Simulation summary

[PBEsol] Zn2AlInP2S2 (R3m), 1 + 1 superlattice: formation energy from the elements = -0.56 eV/atom
[r²SCAN] Ru2Cu (P-3m1, no. 164) (remark: doubtful: it includes the strain energy of another functional's geometry): formation energy from the elements = 0.21 eV/atom
[LDA] Zr3CN (R32) (remark: doubtful: it includes the strain energy of another functional's geometry): formation energy from the elements = -1.25 eV/atom
[PBEsol] MnCrN2F2 (Cmm2, no. 35), superlattice period 2 + 2: formation energy from the elements = -0.98 eV/atom
[PBEsol] In3Ga3P2As2Sb2 (Pmn21, no. 31), superlattice period 2 + 2: formation energy from the elements = -0.16 eV/atom
[TPSS] TlAlSeTe (R3m) (remark: doubtful: it includes the strain energy of another functional's geometry): formation energy from the elements = -0.28 eV/atom
[revTPSS] ordered Na0.5Li0.5SbSe2 (Pmm2, no. 25), superlattice period 1 + 1: formation energy from the elements = -0.67 eV/atom
[PBEsol] GdLaO3 (P3m1, no. 156): formation energy from the elements = -3.53 eV/atom
[SevenNet-0+D3(BJ) (machine-learned potential)] PtO2 (platinum(IV) oxide), two-dimensional structure: formation energy from the elements = -0.39 eV/atom
[PBEsol] ordered Mg0.5Cd0.5O (P-4m2, no. 115): formation energy from the elements = -1.84 eV/atom
[PBEsol] HfCd2 (Fd-3m, no. 227): formation energy from the elements = 0.08 eV/atom
[PBEsol] CoPtNi (Imm2, no. 44): formation energy from the elements = -0.07 eV/atom
[SevenNet-0 (machine-learned potential)] Al2PBr (Pmn21, no. 31): formation energy from the elements = -0.42 eV/atom
[PBEsol] ordered YTa0.5Nb0.5O4 (P-4m2, no. 115), superlattice period 1 + 1: formation energy from the elements = -3.20 eV/atom
[LDA] Nb2W4IrPt (Pm, no. 6): formation energy from the elements = -0.15 eV/atom
[r²SCAN] Cu2CoSn (Cmcm, no. 63) (remark: doubtful: it includes the strain energy of another functional's geometry): formation energy from the elements = 0.13 eV/atom
[r²SCAN] ordered HfSe0.5Te1.5 (P3m1, no. 156) (remark: doubtful: it includes the strain energy of another functional's geometry): formation energy from the elements = -1.09 eV/atom
[PBE] TaSiC2 (P63mc, no. 186) (remark: doubtful: it includes the strain energy of another functional's geometry): formation energy from the elements = 0.07 eV/atom
[rSCAN] TiCo2Al (P4/mmm, no. 123) (remark: doubtful: it includes the strain energy of another functional's geometry): formation energy from the elements = -0.54 eV/atom; vs experimental value: TiCo2Al (Fm-3m): formation enthalpy -220 kJ/mol (powder, 298 K, high-temperature direct synthesis calorimetry)
[r²SCAN] GeSb2Se4, two-dimensional structure (remark: doubtful: it includes the strain energy of another functional's geometry): formation energy from the elements = -0.20 eV/atom
[PBEsol] MoWO6 (P4mm), 1 + 1 superlattice: formation energy from the elements = -2.10 eV/atom
[PET-OMAD-S (machine-learned potential)] TiMoSiGe (P-6m2, no. 187), superlattice period 4 + 4: formation energy from the elements = -0.37 eV/atom
[r²SCAN] CsKPtC2 (P2/c, no. 13), superlattice period 2 + 2: formation energy from the elements = -0.21 eV/atom
[PBEsol] ordered RuCoZnSi0.5Ge0.5 (P-4m2, no. 115), superlattice period 1 + 1: formation energy from the elements = -0.28 eV/atom
[r²SCAN] La2ScAlO6 (P4/mmm), 2 + 2 superlattice: formation energy from the elements = -3.61 eV/atom
[LDA] NaLaTi2O6 (sodium lanthanum titanate) (P4/mmm, no. 123) (remark: doubtful: it includes the strain energy of another functional's geometry): formation energy from the elements = -3.39 eV/atom
[MACE-MPA-0 (machine-learned potential)] ordered Mg0.25Zn0.25Cd0.5O (Cm, no. 8), superlattice period 1 + 1: formation energy from the elements = -1.64 eV/atom
[AM05] LaThAg4 (P6/mmm, no. 191), superlattice period 1 + 1: formation energy from the elements = -0.20 eV/atom
[PBEsol] ordered Hf0.5Zr0.5VRe (Pmma, no. 51), superlattice period 2 + 2: formation energy from the elements = -0.39 eV/atom
[PBEsol] Al2AsP (P3m1), 3 + 3 superlattice: formation energy from the elements = -0.50 eV/atom
[MACE-MPA-0 (machine-learned potential)] Sr2ZrSnO6 (P4/mmm, no. 123): formation energy from the elements = -2.85 eV/atom
[PBEsol] MgZnO2 (P-4m2) (remark: doubtful: it includes the strain energy of another functional's geometry): formation energy from the elements = -2.04 eV/atom